Relaxed structures from a DFT study of GaAs (F-43m) with Ti on 3.12% of the Ga sites (6.9×10²⁰ cm⁻³); periodic array of neutral dopants, at the undoped r2SCAN lattice

They can include metastable forms, forms that only their symmetry keeps from distorting, and reference structures, such as a clean host or a free molecule. Many lattices were held, and may come from another functional.

A doped cell (32 As, 31 Ga and 1 Ti atoms, net moment 1 μB), relaxed in r2SCAN on the undoped crystal's lattice:
64
Lattice="11.336 0 0 0 11.336 0 0 0 11.336" pbc="T T T"
Ti 0 0 0
Ga 5.668 0 0
Ga 2.857 2.857 0.009
Ga 0 5.668 0
Ga 5.668 5.668 0
Ga 8.478 8.478 0.009
As 7.083 1.42 1.416
As 1.453 1.453 1.432
As 4.265 4.265 1.425
As 9.916 4.252 1.416
As 1.42 7.083 1.416
As 7.071 7.071 1.425
As 4.252 9.916 1.416
As 9.883 9.883 1.432
Ga 2.848 0.002 2.842
Ga 0.002 2.848 2.842
Ga 5.672 2.834 2.836
Ga 2.834 5.672 2.836
Ga 8.502 5.664 2.836
Ga 5.664 8.502 2.836
Ga 11.334 8.488 2.842
Ga 8.488 11.334 2.842
As 9.921 1.415 4.246
As 1.415 9.921 4.246
As 4.257 1.419 4.256
As 7.087 4.249 4.255
As 1.419 4.257 4.256
As 4.249 7.087 4.255
As 9.917 7.079 4.256
As 7.079 9.917 4.256
Ga 0 0 5.668
Ga 5.668 0 5.668
Ga 2.829 2.829 5.67
Ga 8.507 2.829 5.666
Ga 0 5.668 5.668
Ga 5.668 5.668 5.668
Ga 2.829 8.507 5.666
Ga 8.507 8.507 5.67
As 1.415 1.415 7.09
As 7.079 1.419 7.079
As 4.249 4.249 7.081
As 9.917 4.257 7.079
As 1.419 7.079 7.079
As 7.087 7.087 7.081
As 4.257 9.917 7.079
As 9.921 9.921 7.09
Ga 8.488 0.002 8.494
Ga 5.664 2.834 8.5
Ga 11.334 2.848 8.494
Ga 2.834 5.664 8.5
Ga 8.502 5.672 8.5
Ga 0.002 8.488 8.494
Ga 5.672 8.502 8.5
Ga 2.848 11.334 8.494
As 4.252 1.42 9.92
As 9.883 1.453 9.904
As 1.42 4.252 9.92
As 7.071 4.265 9.911
As 4.265 7.071 9.911
As 9.916 7.083 9.92
As 1.453 9.883 9.904
As 7.083 9.916 9.92
Ga 8.478 2.857 11.327
Ga 2.857 8.478 11.327
